Computed values

GFN1-xTB (tight binding) predicts that tetragonal Ge3Si2Sn (space group I-4m2) (under biaxial strain of +1.5% in the (001) plane) has a lowest optical phonon frequency at Γ (imaginary shown as negative) of 48.66 cm⁻¹.
When unstrained CdF2 (Fm-3m) is measured, the refractive index is 1.56 (at 589 nm, 298 K). When unstrained CdF2 (fluorite, Fm-3m) is measured, the electronic permittivity is 2.4 (80 K). r²SCAN+D4 gives cubic CdF2 (under biaxial strain of -3.6% in the (001) plane) a lowest optical phonon frequency at Γ (imaginary shown as negative) of 248.5 cm⁻¹, an average electronic part of the relative permittivity of 2.662, a directionally averaged long-wavelength refractive index of 1.632 and a linear birefringence (e-ray index minus o-ray index) of 0.028.
PET-MAD-S 1.6 (machine-learned potential) gives rhombohedral N5Nb2Ti3 (space group R-3m) a lowest optical phonon frequency at Γ (imaginary shown as negative) of 107.6 cm⁻¹.
PBE+D3(BJ) predicts that WMoS3Se (space group P3m1) (-0.5% biaxial strain in the (0001) plane) has a lowest optical phonon frequency at Γ (imaginary shown as negative) of 32.07 cm⁻¹.
PBEsol gives Sc3Al2BN6 (space group C2/m) a lowest optical phonon frequency at Γ (imaginary shown as negative) of -682.8 cm⁻¹.
Stillinger-Weber (force field) predicts that trigonal CdHg3S2Se2 (space group P3m1) has a lowest optical phonon frequency at Γ (imaginary shown as negative) of 36.00 cm⁻¹.
LDA gives trigonal Ga2SiTe (space group P3m1) (under biaxial strain of +1% in the (0001) plane) a lowest optical phonon frequency at Γ (imaginary shown as negative) of 44.09 cm⁻¹.
PET-OMat-S (machine-learned potential) gives In3GaSb4 (space group R3m) a lowest optical phonon frequency at Γ (imaginary shown as negative) of 20.84 cm⁻¹.
PET-MAD-S 1.6 (machine-learned potential) predicts that WTiO4 (space group I-4m2) (+1% biaxial strain in the (001) plane) has a lowest optical phonon frequency at Γ (imaginary shown as negative) of 77.38 cm⁻¹.
MACE-MPA-0 (machine-learned potential) predicts that tetragonal Ba3HfNb2O9 (space group P4/mmm) has a lowest optical phonon frequency at Γ (imaginary shown as negative) of 59.47 cm⁻¹.
PET-OMat-S (machine-learned potential) gives trigonal C3Si2Ti (space group P3m1) a lowest optical phonon frequency at Γ (imaginary shown as negative) of 64.95 cm⁻¹.
SevenNet-0 (machine-learned potential) gives cubic In3Lu (space group Pm-3m) a lowest optical phonon frequency at Γ (imaginary shown as negative) of 54.27 cm⁻¹.
In the lab, GeO2 (P42/mnm) shows an electronic permittivity of 4.4 (along c) and a refractive index of 2.05 (tetragonal, rutile). PBEsol gives rutile GeO2 a lowest optical phonon frequency at Γ (imaginary shown as negative) of 150.7 cm⁻¹, an average electronic part of the relative permittivity of 4.404 and a directionally averaged long-wavelength refractive index of 2.099.
PBE gives cubic LiMoTa2 (space group Fm-3m) a lowest optical phonon frequency at Γ (imaginary shown as negative) of 101.4 cm⁻¹.
PBE gives chalcopyrite LiInTe2 (space group I-42d) a lowest optical phonon frequency at Γ (imaginary shown as negative) of 43.48 cm⁻¹.
r2SCAN predicts that tetragonal ordered Cd0.5Zn0.5Te (space group P-4m2) has a lowest optical phonon frequency at Γ (imaginary shown as negative) of 46.00 cm⁻¹.